First-principles data

DFT (PBE) gives a sheet of Sn3ZnO4 (+4.5% biaxial strain in its plane) (remark: doubtful) a CBM depth below vacuum of 2.5 eV.

DFT (PBEsol) predicts that BaAl2ZrO6 (No. 11) (at a pressure of 1.5 GPa) has a unit cell dimension a of 5.299 Å, a lattice constant b of 9.571 Å, a c of 5.354 Å, a mass per unit volume of 4.630 g/cm3, a mean distance to the closest neighbouring atom of 1.866 Å and a smallest first-neighbour distance of oxygen of 1.735 Å.

PET-OMat-S (machine-learned potential) predicts that LaNiIn2 (No. 65) has a lowest optical phonon frequency at Γ (imaginary shown as negative) of 34.59 cm-1.

DFT (PBE) gives Pb2HfTiO6 (No. 99) (+1.6% biaxial strain in (110), no Poisson relaxation) a calculated VBM–CBM gap of 2.4 eV.

PBE0@PBE predicts that SrZrO3 (No. 63) has a calculated minimum direct band gap of 6.198 eV.

DFT (PBE) predicts that SiGe3O8 (No. 5) has a directional harmonic mean hole mass ⟨1/m_h*⟩⁻¹ of 2.829 m0.

DFT-LDA gives WMo3S8 (No. 187) an average electron effective mass of 0.58 m0.

r2SCAN meta-GGA predicts that TaNbC2 (No. 174) (biaxially strained by +1.6% in the (0001) plane) has an atomic volume of 12 Å3/atom.

HSE06@PBE gives wurtzite CdTe (P63mc) a calculated minimum direct band gap of 1.494 eV. When CdTe (P63mc) is measured, the band gap is 1.47 eV (film, UV-Vis absorption).

PBE+D3(BJ) gives SbAsP2 (P1) (+6.75% shear strain between [010] and [100]) a ΔE vs. the undeformed cell of 21.69 meV/atom and a stress in shear of 4.751 GPa.

DFT (PBE) predicts that La2VCrO6 (No. 123) has an average DOS within approximately ±0.2 eV of the Fermi level of 0.341 states/eV per atom, a spin polarization ratio near the Fermi energy of 53.80 % and a maximum site-projected spin moment of 2.623 Bohr magnetons.

PW91 predicts that alpha-Co (No. 194) (biaxially strained by +0.8% in the (0001) plane) has an average DOS within approximately ±0.2 eV of the Fermi level of 0.904 states/eV per atom, a spin polarization ratio near the Fermi energy of -64.59 %, a maximum site-projected spin moment of 1.564 Bohr magnetons, a ΔE vs. the undeformed cell of 2.002 meV/atom and a mean in-plane normal stress in the tension-positive convention of 3.641 GPa. As measured, unstrained Co (P63/mmc) has an ordered moment of 1.71 μB (powder, for Co).